According to DFT-LDA, As substituting for Ge in ordered Ge₀.₁₂₅Si₀.₈₇₅ (R3m, #160) (+1% biaxial strain in the (0001) plane (cubic {111}), 1 in 4 substituted) has a lattice constant a of 3.884 Å, a c lattice constant of 37.25 Å, a doped-site bond distance d_avg, averaged over the 4 nearest neighbours of 2.426 Å and a change in average atomic volume of -0.507 %.

According to PBE+D3(BJ), As substituting for Te in PtSTe (P3m1, #156) (1-in-9 replacement) has an electronic DOS in a window of about ±0.4 eV centered on the Fermi energy of 0.241 states/eV per atom.

According to DFT (PBEsol), Sb substituting for Mg in MgZn₂O₃ (P3̄m1, #164) (+3% biaxial strain in the (0001) plane (cubic {111}), 1 in 4 substituted) has a lattice constant a of 3.102 Å, a c lattice constant of 7.459 Å, a doped-site bond distance d_avg, averaged over the 6 nearest neighbours of 2.273 Å and a change in average atomic volume of 3.971 %.

According to DFT (PBEsol), a 2D slab of AlB₃N₄ has an ionization energy of 5.7 eV.

At the DFT-LDA level, the (110) surface of Ti2PtZn (P4mm) (9.1 Å film) shows an electronic DOS in a window of about ±0.2 eV centered on the Fermi energy of 0.851 states/eV per atom.

According to DFT-LDA, the neutral H interstitial in ZrReSi (P31m, #157) (pure-element reservoirs, 27-atom supercell) (remark: doubtful: it includes the strain energy of another functional's geometry) has a defect formation enthalpy ΔHf of -0.5 eV.

According to DFT (PBE), a neutral Sb vacancy in ordered In₀.₅Al₀.₅P₀.₅Sb₀.₅ (Pmm2, #25) (32-site supercell) has a mean outward displacement of first-shell atoms from the defect site of -0.173 Å and a largest host-atom relaxation distance of 0.617 Å.

According to DFT (PBEsol), ordered Mg₀.₇₅Zn₀.₂₅Se₀.₅S₀.₅ (Cmmm, #65) (remark: doubtful) has an average high-frequency dielectric constant of 7.107.

According to PET-OMat-S (machine-learned potential), WC-type VN (P6̄m2, #187) has a formation energy of -1.2 eV per atom. Experiment gives VN (face centred cubic, Fm-3m) a formation enthalpy of -218 kJ/mol, or -1.13 eV/atom.

At the HSE06 hybrid DFT level, the (110) surface of zinc-blende AlAs (F-43m) (16.2 Å film) shows a computed minimum vertical band gap of 2.315 eV. In experiments on bulk AlAs (zinc blende, F-43m), the smallest direct gap is 2.9 eV (photoresponse of surface barrier contact).

At the DFT (PBE) level, Ge substituting for N (next to 4 In) in In2AlN3 (P3m1) (16.7% Ge) (remark: doubtful) shows a total magnetic moment per cell of 0.201 Bohr magnetons and a highest spin moment of any atom of 0.020 Bohr magnetons.

At the DFT-LDA level, rutile GeO₂ (P4₂/mnm, #136) shows a lattice constant a of 4.382 Å and a c lattice constant of 2.868 Å. In experiments on it, a = 4.4, c = 2.9 Å (tetragonal).

At the revPBE level, the (001) surface of NbIrSi (Pnma) (14.5 Å film) shows an electronic DOS in a window of about ±0.2 eV centered on the Fermi energy of 0.636 states/eV per atom.

At the DFT (PBE) level, the (100) facet of orthorhombic NiGe (thickness t = 8.1 Å) shows an electronic DOS in a window of about ±0.2 eV centered on the Fermi energy of 0.567 states/eV per atom.

At the r2SCAN meta-GGA level, FeRuZnGe (I4/mmm, #139) (remark: doubtful: it includes the strain energy of another functional's geometry) shows a formation energy of 0.0 eV per atom.

According to DFT (PBEsol), the (001) facet of Ni₃Sn₂Sb₂ (C2/m, #12) (thickness t = 10.2 Å) has a work function φ of 4.5 eV.

According to SCAN, Si₂CGe (P3m1, #156) has an electronic DOS in a window of about ±0.4 eV centered on the Fermi energy of 0.133 states/eV per atom.

At the revTPSS level, Y₃Pd₄ (R3̄, #148) shows an electronic DOS in a window of about ±0.4 eV centered on the Fermi energy of 0.521 states/eV per atom.

According to DFT (PBE), the (110) facet of alpha′-CoFe (thickness t = 10.0 Å) has a net spin moment of 2.3 Bohr magnetons per atom.

According to DFT (PBEsol), the (112̄0) facet of Al₂O₃ (R3̄, #148) (thickness t = 7.2 Å) has a surface energy per unit area of 1.9 J/m^2. As measured, Al2O3 (phase not stated) has a mean surface energy of 0.905 J/m² (face).

At the PBE+D3(BJ) level, a neutral S vacancy in ZrSSe (P6̄m2, #187) (24-site supercell) shows a mean outward displacement of first-shell atoms from the defect site of 0.265 Å and a largest host-atom relaxation distance of 1.079 Å.

At the optB88-vdW level, the (0001) facet of alpha-Rh₂O₃ (thickness t = 9.2 Å) shows an ionization energy of 5.3 eV.

According to WC, the (110) facet of B2 TiZn (thickness t = 10.9 Å) has a work function φ of 4.3 eV.

According to DFT (PBEsol), a neutral Si-on-Ge antisite (site 7 of 11) in Ge11Si (P3m1) (36-atom cell, Ge-rich) has a defect formation enthalpy ΔHf of -0.1 eV.

At the DFT (PBE) level, Te substituting for I in Ba₂OI₂ (Ibam, #72) (12.5% Te-doped) shows a lattice constant a of 7.745 Å, a b-axis length of 14.02 Å, a c lattice constant of 6.832 Å, a doped-site bond distance d_avg, averaged over the 10 nearest neighbours of 3.849 Å and a change in average atomic volume of -0.174 %.

At the RPBE level, the (111) facet of body-centered cubic W (thickness t = 4.6 Å) (remark: doubtful) shows a work function φ of 3.8 eV. Experimentally, it has a work function of 4.36 eV ((111) face).

At the r²SCAN+D3(BJ)-ATM level, ordered BiSbSe₁.₅Te₁.₅ (Cm, #8) shows a formation energy of -0.2 eV per atom.

At the HSE06@PBE level, the (001) facet of ordered Hf₀.₅Zr₀.₅O₂ (P2₁/c, #14) (thickness t = 8.1 Å) shows a computed minimum vertical band gap of 5.064 eV.

At the DFT-LDA level, ordered Mg₀.₂₅Cd₀.₂₅Hg₀.₂₅Zn₀.₂₅S (P3, #143) shows an electron band mass of 0.13 mₑ.

At the DFT (PBE) level, Sn substituting for Ge in GeSi₅ (P1̄, #2) (1-in-4 replacement) shows a lattice constant a of 3.926 Å, a b-axis length of 6.802 Å, a c lattice constant of 10.36 Å, a doped-site bond distance d_avg, averaged over the 4 nearest neighbours of 2.548 Å and a change in average atomic volume of 2.047 %.

At the DFT-LDA level, a neutral N vacancy in w-AlN (Al-rich environment, 48 atoms per supercell) (remark: doubtful: it includes the strain energy of another functional's geometry) shows a defect formation enthalpy ΔHf of 3.3 eV.

According to PET-OMAD-S (machine-learned potential), orthorhombic ZnGeN2 (Pna21) has an average volume per atom of 11 Å^3/atom. Experiment gives it a volume of 11.40 Å³/atom (diffraction).